Simulation summary

r2SCANh gives lillianite (Pb3Bi2S6) (remark: it relaxed far from the starting structure) a calculated minimum direct band gap of 1.37 eV.
CAM-B3LYP predicts that CaZn2P2 (P-3m1) (r2SCAN-optimized structure) has a calculated minimum direct band gap of 4.33 eV.
DFT-HSE06 predicts that mixed-valence perovskite CsAuBr3 has a calculated minimum direct band gap of 1.50 eV. Measurements on it find a band gap of 1.6 eV.
DD-RSH-CAM with spin-orbit coupling predicts that RbSc(SeO3)2 (P6_3mc) (r2SCAN-optimized structure) has a calculated minimum direct band gap of 8.17 eV. In experiments on RbSc(SeO3)2 (P63mc), the optical gap is 4.9 eV (298 K, UV-vis diffuse reflectance).
B3LYP predicts that BaSrTi2O6 (Fm-3m) (r2SCAN-optimized structure) has a calculated minimum direct band gap of 3.59 eV. In the lab, BaSrTi2O6 (alloy, Pm-3m) shows a smallest direct gap of 3.96 eV (film, optical transmittance).
optB88-vdW gives CsCl-type TlI a calculated minimum direct band gap of 2.05 eV. In the lab, TlI (Cmcm) shows a band gap of 2.8 eV.
QSGW predicts that sphalerite-type CdTe (lattice parameters and atomic positions from r2SCAN+rVV10) has a calculated minimum direct band gap of 2.11 eV. Experimentally, it has a band gap of 1.5 eV (sphalerite, at Γ).
optB86b-vdW predicts that Cs2HgSe2 (Pbam) has a calculated minimum direct band gap of 1.85 eV. Experiment gives Cs2HgSe2 (Pbam) an optical gap of 3.0 eV (at an unstated temperature, by diffuse reflectance, on a powder).
PBE+D3 predicts that sulvanite Cu3NbSe4 (P-43m) has a calculated minimum direct band gap of 1.75 eV. Experimentally, it has a smallest direct gap of 2.45 eV (powder, optical absorption).
r2SCAN0 predicts that CsGeB3O7 (Pna2_1) (r2SCAN-optimized structure) has a calculated minimum direct band gap of 7.85 eV. In experiments on it, the band gap is 5.76 eV.
evGW0 gives hexagonal perovskite Ba5Nb4O15 (r2SCAN-optimized structure) a calculated minimum direct band gap of 4.75 eV. Experiment gives it a smallest direct gap of 3.9 eV (powder, diffuse reflectance).
r2SCAN0 gives CsInTe2 (C2/c) a calculated minimum direct band gap of 3.22 eV.
PBE0 gives alpha-Cr2O3 a calculated minimum direct band gap of 5.38 eV. As measured, Cr2O3 (corundum, R-3c) has a smallest direct gap of 3.2 eV (film, 300 K, UV-Vis-IR absorption).
r2SCANh predicts that SrGa2S4 (Fddd) (r2SCAN-optimized structure) has a calculated minimum direct band gap of 3.94 eV.
G₀W₀@r2SCAN gives triclinic TlSbS2 (lattice parameters and atomic positions from r2SCAN+rVV10) a calculated minimum direct band gap of 2.20 eV. In experiments on it, the smallest direct gap is 1.69 eV (300 K, reflectivity).
evGW0 predicts that vacancy-ordered double perovskite Rb2TeBr6 (Fm-3m) (on the r2SCAN+rVV10 structure) has a calculated minimum direct band gap of 3.83 eV.